Computed values

LiVAs in P4/nmm by r2SCAN meta-GGA → site magnetic moment (max.) 1.17 μB, saturation magnetisation μ_0M_s 0.00 T, abs((N_↑ − N_↓)/(N_↑ + N_↓)) at E<sub>F</sub> 0.00 %, energy advantage of parallel spin alignment over the best alternative arrangement -71 meV per magnetic atom
BaCu2V2O8 in I-42d by r2SCAN+U → site magnetic moment (max.) 0.71 μB, saturation magnetisation μ_0M_s 0.00 T, energy advantage of parallel spin alignment over the best alternative arrangement -13 meV per magnetic atom
magnesium chromium sulfide MgCr<sub>2</sub>S<sub>4</sub> in C2/m by r2SCAN meta-GGA → site magnetic moment (max.) 2.67 μB, saturation magnetisation μ_0M_s 0.00 T, energy advantage of parallel spin alignment over the best alternative arrangement -15 meV per magnetic atom
Ce<sub>2</sub>PSe in I4<sub>1</sub>/amd by r2SCAN meta-GGA (remark: the magnetic order is undecided) → site magnetic moment (max.) 1.01 μB, saturation magnetisation μ_0M_s 0.24 T, abs((N_↑ − N_↓)/(N_↑ + N_↓)) at E<sub>F</sub> 31 %, energy advantage of parallel spin alignment over the best alternative arrangement 0.0 meV per magnetic atom
intermetallic ThFe<sub>2</sub>Al<sub>10</sub> in Cmcm by r2SCAN meta-GGA → site magnetic moment (max.) 1.03 μB, saturation magnetisation μ_0M_s 0.00 T, abs((N_↑ − N_↓)/(N_↑ + N_↓)) at E<sub>F</sub> 0.00 %, energy advantage of parallel spin alignment over the best alternative arrangement -10 meV per magnetic atom
stoiberite (Cu<sub>5</sub>V<sub>2</sub>O<sub>10</sub>) by r2SCAN+U → site magnetic moment (max.) 0.70 μB, saturation magnetisation μ_0M_s 0.00 T, energy advantage of parallel spin alignment over the best alternative arrangement -9 meV per magnetic atom
BaSr4 in R-3m by r2SCAN meta-GGA → site magnetic moment (max.) 0.33 μB, saturation magnetisation μ_0M_s 0.05 T, abs((N_↑ − N_↓)/(N_↑ + N_↓)) at E<sub>F</sub> 27 %
HfMnAs in Pnma by r2SCAN meta-GGA → site magnetic moment (max.) 2.92 μB, saturation magnetisation μ_0M_s 0.00 T, abs((N_↑ − N_↓)/(N_↑ + N_↓)) at E<sub>F</sub> 0.00 %, energy advantage of parallel spin alignment over the best alternative arrangement -15 meV per magnetic atom
vanadium palladium germanide V<sub>6</sub>PdGe in Pm-3 by r2SCAN meta-GGA → site magnetic moment (max.) 0.86 μB, saturation magnetisation μ_0M_s 0.00 T, abs((N_↑ − N_↓)/(N_↑ + N_↓)) at E<sub>F</sub> 0.00 %, energy advantage of parallel spin alignment over the best alternative arrangement -6 meV per magnetic atom
Ba3Ru2O9 in R-3m by r2SCAN meta-GGA → site magnetic moment (max.) 0.88 μB, saturation magnetisation μ_0M_s 0.00 T, abs((N_↑ − N_↓)/(N_↑ + N_↓)) at E<sub>F</sub> 0.00 %
cerium copper germanide Ce<sub>3</sub>Cu<sub>4</sub>Ge<sub>4</sub> in Immm by r2SCAN meta-GGA (remark: the magnetic order is undecided) → site magnetic moment (max.) 0.83 μB, saturation magnetisation μ_0M_s 0.00 T, abs((N_↑ − N_↓)/(N_↑ + N_↓)) at E<sub>F</sub> 0.00 %
RuPt8 in I4/mmm by r2SCAN meta-GGA → site magnetic moment (max.) 2.15 μB, saturation magnetisation μ_0M_s 0.47 T, abs((N_↑ − N_↓)/(N_↑ + N_↓)) at E<sub>F</sub> 1 %, energy advantage of parallel spin alignment over the best alternative arrangement 70 meV per magnetic atom
double perovskite La<sub>2</sub>CoIrO<sub>6</sub> by r2SCAN meta-GGA → site magnetic moment (max.) 2.61 μB, saturation magnetisation μ_0M_s 0.37 T, abs((N_↑ − N_↓)/(N_↑ + N_↓)) at E<sub>F</sub> 100 %, energy advantage of parallel spin alignment over the best alternative arrangement 6 meV per magnetic atom
Mg2VO3 in I4/mmm by r2SCAN+U → site magnetic moment (max.) 2.18 μB, saturation magnetisation μ_0M_s 0.00 T, energy advantage of parallel spin alignment over the best alternative arrangement -199 meV per magnetic atom
alpha-NiMoO<sub>4</sub> by r2SCAN meta-GGA → site magnetic moment (max.) 1.62 μB, saturation magnetisation μ_0M_s 0.00 T, energy advantage of parallel spin alignment over the best alternative arrangement -1 meV per magnetic atom; vs measured: ordered moment 1.62 μB (for Ni, 1.5 K, neutron powder diffraction)
intermetallic YCo in Pm-3m by r2SCAN meta-GGA → site magnetic moment (max.) 1.44 μB, saturation magnetisation μ_0M_s 0.00 T, abs((N_↑ − N_↓)/(N_↑ + N_↓)) at E<sub>F</sub> 0.00 %, energy advantage of parallel spin alignment over the best alternative arrangement -19 meV per magnetic atom; vs measured: YCo (amorphous): saturation moment per atom 0.3 μB (film, 4.2 K)
scandium niobium germanide ScNbGe in P4/nmm by r2SCAN meta-GGA (remark: the magnetic order is undecided) → site magnetic moment (max.) 0.27 μB, saturation magnetisation μ_0M_s 0.13 T, abs((N_↑ − N_↓)/(N_↑ + N_↓)) at E<sub>F</sub> 26 %, energy advantage of parallel spin alignment over the best alternative arrangement 5 meV per magnetic atom
Ti3Co2Ga3 in P4/mmm by r2SCAN meta-GGA → site magnetic moment (max.) 1.12 μB, saturation magnetisation μ_0M_s 0.00 T, abs((N_↑ − N_↓)/(N_↑ + N_↓)) at E<sub>F</sub> 0.00 %, energy advantage of parallel spin alignment over the best alternative arrangement -33 meV per magnetic atom
hexagonal Laves phase HfFe<sub>2</sub> by r2SCAN meta-GGA → site magnetic moment (max.) 2.55 μB, saturation magnetisation μ_0M_s 0.99 T, abs((N_↑ − N_↓)/(N_↑ + N_↓)) at E<sub>F</sub> 15 %, energy advantage of parallel spin alignment over the best alternative arrangement 140 meV per magnetic atom; vs measured: HfFe2 (Fd-3m): net moment 1.12 μB/atom (at 4.2 K)
intermetallic ErV<sub>4</sub>Al<sub>8</sub> in I4/mmm by r2SCAN meta-GGA (remark: 4f moments left out) → site magnetic moment (max.) 1.85 μB, saturation magnetisation μ_0M_s 0.00 T, abs((N_↑ − N_↓)/(N_↑ + N_↓)) at E<sub>F</sub> 0.00 %, energy advantage of parallel spin alignment over the best alternative arrangement -219 meV per magnetic atom
thulium indium antimonide Tm<sub>10</sub>In<sub>3</sub>Sb<sub>3</sub> in P-62m by r2SCAN+rVV10 (remark: 4f moments left out; the magnetic order is undecided) → site magnetic moment (max.) 0.07 μB, saturation magnetisation μ_0M_s 0.03 T, abs((N_↑ − N_↓)/(N_↑ + N_↓)) at E<sub>F</sub> 19 %, energy advantage of parallel spin alignment over the best alternative arrangement 2 meV per magnetic atom
C15 HfCo<sub>2</sub> by r2SCAN meta-GGA → site magnetic moment (max.) 1.34 μB, saturation magnetisation μ_0M_s 0.58 T, abs((N_↑ − N_↓)/(N_↑ + N_↓)) at E<sub>F</sub> 8 %, energy advantage of parallel spin alignment over the best alternative arrangement 70 meV per magnetic atom
lanthanum iron germanide LaFeGe<sub>3</sub> in I4mm by r2SCAN meta-GGA → site magnetic moment (max.) 1.71 μB, saturation magnetisation μ_0M_s 0.14 T, abs((N_↑ − N_↓)/(N_↑ + N_↓)) at E<sub>F</sub> 6 %, energy advantage of parallel spin alignment over the best alternative arrangement 47 meV per magnetic atom
intermetallic Rh<sub>5</sub>Pt<sub>4</sub> in I4/mmm by r2SCAN meta-GGA (remark: the magnetic order is undecided) → site magnetic moment (max.) 0.63 μB, saturation magnetisation μ_0M_s 0.35 T, abs((N_↑ − N_↓)/(N_↑ + N_↓)) at E<sub>F</sub> 31 %, energy advantage of parallel spin alignment over the best alternative arrangement 2 meV per magnetic atom